MoSe2, sheet | HSEsol | VBM depth below vacuum 5.8 eV
CsCNS (100) surface [Pnma, #62], 7.9 Å thick film | PBE0@PBE | theoretical smallest direct gap 5.820 eV
MoSeTe [P-3m1, #164], 2D form, 2-layer | PBE0@PBE | theoretical electronic band gap 1.8 eV
GeSi2 [P1, #1], Sb_Ge defect (next to 1 Ge and 3 Si), sublattice concentration 1/8 | DFT-PBEsol (remark: doubtful) | substitutional energy 0.9 eV
MnBi2Te4 [R-3m], Cu substituting for Mn, 1 in 4 | vdW-DF (remark: doubtful: it includes the strain energy of another functional's geometry) | substitutional energy 1.1 eV
WSSe [R3m, #160], 2D form, 2-layer | WC (remark: doubtful) | me* 0.37 m0
AuAlAsBr [Cc, #9], Si_Al defect, sublattice concentration 1/8 | PBE+D3 | total magnetic moment per cell 1 Bohr magnetons | maximum local spin moment 0.373 Bohr magnetons
GeSi4C5 [I-4], Sb substituting for Ge, 1 in 4 | rSCAN (remark: doubtful: it includes the strain energy of another functional's geometry) | substitutional energy 3.0 eV
wurtzite AlP [P63mc], neutral P-on-Al antisite, 36-atom cell | DFT-r2SCAN | theoretical largest energy gap near the Fermi level 0.792 eV | theoretical gap between the highest occupied and lowest unoccupied levels 0.652 eV [measured: undoped AlP (zincblende, F-43m): band gap = 2.42 eV (300 K, indirect)]
Y2ScAlN4 [R3m], neutral Sc vacancy, 32-atom cell, from the pure elements | DFT-PBE (remark: doubtful: it includes the strain energy of another functional's geometry) | formation energy E_f 9.4 eV
antimonselite (Sb2Se3), 2D form, 2-layer | rVV10 | VBM depth below vacuum 5.2 eV [measured: Sb2Se3 (orthorhombic, Pbnm setting, Pnma): ionisation energy = 5.13 eV ((100) face, XPS valence band edge and secondary electron cut-off)]
WAs (10-10) surface [P63mc, #186], 7.9 Å thick film | DFT (LDA) (remark: doubtful: it includes the strain energy of another functional's geometry) | surface energy σ 0.0 J/m^2